Simulation summary

crystal; symmetry; system; theory; remark; result; measured
Cu₃AsTe₄; Pmn2₁; -; r²SCAN; -; V/N 26.4 A^3/atom; -
Ca₃SiO; Imma; C replacing Si, 1 in 6; HSE06; -; ΔE_sub 3.68 eV; -
InSbSe₃; -; neutral Se vacancy (next to 1 In and 2 Sb) in a sheet, 20-atom cell; HSE06; doubtful; theoretical maximum bandgap in the neighbourhood of the Fermi energy 0.420 eV; -
LaRu₂GeSi; I4mm; -; HSE12; -; theoretical band gap 0.00 eV; -
Ta₄Co₅; -; (100) thin film, about 12 Å thick ({110} on the underlying cubic axes), with Ni for the outermost Co; r²SCAN; -; work function φ 4.14 eV; -
HfNi₆Ge₆; P6/mmm; -; PBEsol; -; "average DOS within approximately ±0.4 eV of the Fermi level 0.581 states/eV per atom; isotropic shear modulus μ (Hill approximation) 71.92 GPa; Young's modulus (Voigt–Reuss–Hill average) 189.3 GPa; elastic constant C11 247.2 GPa; elastic constant C12 123.2 GPa; elastic constant C13 110.6 GPa"; -
InGa₃As₃Sb; P3m1; Ge replacing Ga (next to 1 As and 3 Sb), 1 in 12; r²SCAN; doubtful; ΔE_sub 1.11 eV; -
MgZnSeTe; R3m; Bi replacing Se, 1 in 16; r2SCAN+D3(BJ)-ATM; -; ΔE_sub 3.65 eV; -
Zr₂TaSe₄STe; Cm; -; r2SCAN+D3(BJ); -; "Se–neighbour distance averaged over the 3 closest atoms 2.657 Å; S–neighbour distance averaged over the 3 closest atoms 2.513 Å"; -
CsTiSeS₂; P-1; (100) slab, 16.1 Å film; r²SCAN; -; surface energy γ 0.28 J m⁻²; -
NbMoCo₄; P-3m1; -; HSEsol; -; theoretical band gap 0.00 eV; -
Ba₂SnGe; Amm2; -; MACE-MPA-0 (machine-learned potential); -; V/N 36.7 A^3/atom; -
Hf₅C₄N; I4/m; (001) slab, 9.2 Å film; optPBE-vdW; -; average DOS within approximately ±0.2 eV of the Fermi level 0.156 states/eV per atom; -
NpN; Fm-3m; -; LDA; -; "average DOS within approximately ±0.4 eV of the Fermi level 2.048 states/eV per atom; spin polarization near the Fermi level 66.77 %; highest spin magnetic moment among all atomic sites 2.195 Bohr magnetons"; ordered moment 1.4 μB (polycrystal, for Np)
Sc2Pt4AlSi; Amm2; -; HSE06; -; average DOS within approximately ±0.2 eV of the Fermi level 0.219 states/eV per atom; -
Ti₄C₂GeSn; P-6m2; -; PET-OMat-S (machine-learned potential); without LO-TO splitting; highest-frequency Γ mode without LO–TO splitting 615 1/cm; -